First-principles data

formula & symmetry & system & theory & remark & result & experiment \\
\hline
orthorhombic Co$_3$Fe$_2$Mn & Cmmm, No. 65 & - & DFT-PBEsol & doubtful & near-Fermi-level density of states (DOS, window half-width ≈ 0.2 eV) 0.375 states/eV per atom; spin polarization ratio near the Fermi energy 8.59 % & - \\
W3TeO12 & Pmmm & - & DFT-PBEsol & - & calculated minimum direct energy gap 1.275 eV & - \\
Ba3TaTi2O9 & P4/mmm & +2% biaxial strain in the (001) plane & MACE-MPA-0 (machine-learned potential) & - & E(ε) − E(0) 9.714 meV per atom; average in-plane normal stress (+ tensile, − compressive) 5.551 GPa & - \\
monoclinic Pt$_3$CoGe$_4$ & Pm, No. 6 & - & DFT-PBE & - & shortest Pt–neighbor distance in the first coordination shell 2.423 angstrom; longest Pt–X distance (X = first-shell neighbor) 3.021 angstrom & - \\
CsCl-type CsI & Pm-3m & - & DFT (LDA) & - & average volume per atom 42.9 Å^3/atom & volume = 47.62 Å³/atom (diffraction) \\
ReRu & P3m1 & - & RPBE & - & near-Fermi-level density of states (DOS, window half-width ≈ 0.2 eV) 0.755 states/eV per atom & - \\
NaCl-type yttrium monoselenide & - & - & DFT-PBE & - & average volume per atom 24.0 Å^3/atom & volume = 23.19 Å³/atom (diffraction) \\
trigonal tellurium & - & +2.4% biaxial strain in the (0001) plane, other dimensions held & r2SCAN+D3(BJ)-ATM & - & calculated energy gap 0.52 eV & unstrained Te (hexagonal, P3121): band gap = 0.33 eV \\
NiCuIn2 & P2/m & - & DFT-PBE & - & near-Fermi-level density of states (DOS, window half-width ≈ 0.4 eV) 0.359 states/eV per atom & - \\
tetragonal Pd$_2$CaAs$_2$ & I4/mmm, No. 139 & -4.5% biaxial strain in the (001) plane & DFT-r2SCAN & - & average volume per atom 18.2 Å^3/atom & - \\
tetragonal KRbBrI & P4/mmm, No. 123 & - & DFT-r2SCAN & - & calculated energy gap 4.52 eV & - \\
orthorhombic Zr$_2$PbCaS$_6$ & Pmm2, No. 25 & - & DFT-PBEsol & - & ΔE$_f$ -1.32 eV atom⁻¹ & - \\
cubic ZnFe$_3$ & Pm$\bar{3}$m, No. 221 & on the lattice of Fe3Ag & DFT (LDA) & - & single-crystal elastic constant C12 86.83 GPa; single-crystal elastic constant C44 100.2 GPa; max. atomic spin moment m$_s$ 2.237 μ_B; Poisson's ratio from the Hill-averaged bulk and shear moduli 0.294 & - \\
trigonal MoVTa$_2$C$_2$ & P3m1, No. 156 & - & DFT (LDA) & - & near-Fermi-level density of states (DOS, window half-width ≈ 0.2 eV) 0.435 states/eV per atom & - \\
NbPtTe4 & P2/m & - & DFT-r2SCAN & - & near-Fermi-level density of states (DOS, window half-width ≈ 0.2 eV) 0.608 states/eV per atom & - \\
HfZrO4 & Pc & +0.75% biaxial strain in the (010) plane & MACE-MPA-0 (machine-learned potential) & - & average volume per atom 11.7 Å^3/atom & - \\
orthorhombic NbTiSi$_2$ & Immm, No. 71 & -2.4% uniaxial strain along [010] & DFT-PBEsol & - & cell parameter a 3.550 angstrom; cell length b 4.371 angstrom; cell parameter along the c axis 7.563 angstrom; ρ 5.573 g/cm3; mean NN distance 2.583 angstrom; shortest Nb–neighbor distance in the first coordination shell 2.615 angstrom & - \\
fluorite titanium(IV) oxide & - & - & DFT-PBEsol & - & ρ 4.857 g/cm3; mean NN distance 2.070 angstrom; cell parameter a 4.780 angstrom; average of the 8 shortest interatomic distances from the Ti site 2.070 angstrom & TiO2 (rutile, P42/mnm): density = 4.2 g/cm³ \\
cubic AlCu$_2$Ru & F$\bar{4}$3m, No. 216 & - & RPBE & - & near-Fermi-level density of states (DOS, window half-width ≈ 0.2 eV) 0.399 states/eV per atom; mean Fermi speed 4.835 10⁵ m/s & - \\
AsTeCl & - & 2D sheet & DFT-PBEsol & - & E$_{vac}$ − E$_{VBM}$ 5.73 eV & - \\
alpha-disodium disulfide & - & - & PET-OMAD-S+D3(BJ) (machine-learned potential) & - & average volume per atom 20.8 Å^3/atom & NaS (R-3m): volume = 26.23 Å³/atom (diffraction) \\
La2ScAlO6 & R-3 & +0.8% biaxial strain in the (0001) plane & HSEsol & - & calculated energy gap 6.17 eV & - \\
spinel zinc thiochromite & - & on the lattice of ZnAl2S4 & DFT-PBEsol & - & mean NN distance 2.358 angstrom; average of the 6 shortest interatomic distances from the Cr site 2.392 angstrom & - \\
monoclinic HfZrPb$_2$O$_6$ & Cm, No. 8 & - & DFT-PBEsol & doubtful: it includes the strain energy of another functional's geometry & ΔE$_f$ -2.59 eV atom⁻¹ & - \\